## WTa2N3 (tungsten tantalum nitride) (P-6m2, no. 187)
PET-OMat-S (machine-learned potential) results
c44: 162.5 GPa

## GaC2N (P2221)
PBEsol results
me*: 0.57 m0

## Na2ClI (R-3m, no. 166)
PBE results
enthalpy of formation: -1.6 eV per atom

## GaAlSb2 (gallium aluminum antimonide) (C2/m, no. 12), +1% biaxial strain parallel to (001)
r2SCAN results
lattice constant a: 6.644 Å
b-axis lattice constant: 5.059 Å
c-axis lattice parameter: 6.492 Å
ρ: 6.009 g/cc
mean nearest-neighbor separation: 2.842 Å
minimum first-shell coordination distance d_min of Sb: 2.820 Å

## VNiSi (vanadium nickel silicide) (F-43m, no. 216)
r2SCAN results
volume per atom: 13 Å³/atom

## In7As3Sb4 (Cm, no. 8)
PBEsol results
computed E_gap: 0.0 eV

## germanium selenide, two-dimensional crystal
PBE results
valence band maximum below the vacuum level: 4.5 eV

## YSi2TaO8 (I-4m2, no. 119), +1% [100] uniaxial strain
PBE results
strain energy Es: 1.045 meV/atom
uniaxial stress (+ tensile, − compressive): 3.212 GPa

## wurtzite AlSb (P63mc)
PBE results
volume per atom: 30 Å³/atom
experiment: AlSb (F-43m): volume = 28.86 Å³/atom (diffraction)

## ScGa2Al2N5 (scandium gallium aluminum nitride) (R3m, no. 160), pressure: 5 GPa
SCAN results
computed E_gap: 3.1 eV

## YLuTa2O8 (P2), +1% biaxial strain in the (001) plane
PBEsol results
volume per atom: 12 Å³/atom

## LiMnSnO4 (lithium manganese tin oxide) (Pmc2_1, no. 26), alternating spin-up and spin-down (001) planes
revTPSS results
computed E_gap: 0.5 eV

## SiGeO4 (P2_1, no. 4), +1.5% biaxial strain parallel to (001)
PBE results
maximum first-shell bond length around silicon: 1.639 Å
strain along the (001) plane normal: -0.691 %

## ideal β-cristobalite germania
PBE results
remark: doubtful
computed E_gap: 2.6 eV
experiment: GeO2 (rutile, P42/mnm): band gap = 4.68 eV (10 K, optical absorption)

## Mg3Cd4SeTe6 (Cm), -2% biaxial strain in the (001) plane
PBEsol results
computed lowest direct band-gap energy E_dir: 1.183 eV

## orthorhombic tridymite (silica) (C222_1, no. 20)
r2SCAN results
remark: without LO-TO splitting
maximum zone-center phonon frequency (no LO-TO splitting): 1259 cm-1
experiment: SiO2 (P42/mnm): highest zone-centre phonon = 966.2 cm⁻¹ (Raman)

## HfSn3O8 (hafnium tin oxide) (I-42m, no. 121), pressure: 10 GPa
PBEsol results
computed lowest direct band-gap energy E_dir: 2.281 eV

## Ru2Ir2Co (R3m)
r2SCAN results
electronic DOS in a window of about ±0.2 eV centered on the Fermi energy: 0.968 states/eV per atom
DOS spin polarization near EF: -13.79 %
maximum site-projected spin moment: 1.905 μ_B

## intermetallic MoW (Cmmm, no. 65)
PBE results
volume per atom: 16 Å³/atom

## intermetallic KNi2In9 (P6/mmm, no. 191)
PBEsol results
lattice constant a: 8.697 Å
c-axis lattice parameter: 4.305 Å
ρ: 7.005 g/cc
mean nearest-neighbor separation: 2.791 Å
minimum first-shell coordination distance d_min of K: 3.813 Å
maximum first-shell bond length around potassium: 4.349 Å
experiment: a = 8.791, c = 4.238 Å (293 K, diffraction)

## MgNiO2 (magnesium nickel oxide) (C2/m, no. 12)
rigid-ion Morse (force field) results
bulk modulus K: 180 GPa

## Si4CGe3 (Amm2), +1.5% uniaxial strain along [100]
PBEsol results
computed E_gap: 0.0 eV

## Ta6PtAl (Pm-3)
PET-OMAD-S (machine-learned potential) results
vL (polycrystal): 4.399 km s⁻¹
transverse wave speed cT in a polycrystalline solid: 2.326 km s⁻¹
Debye temperature from elastic constants: 301.5 K

## Cd4Te3Se (P-43m, no. 215), +3% (111) biaxial strain, out-of-plane dimension fixed
Stillinger-Weber (force field) results
minimum optical phonon frequency ω_min at the Γ point (imaginary modes negative): 75.17 cm-1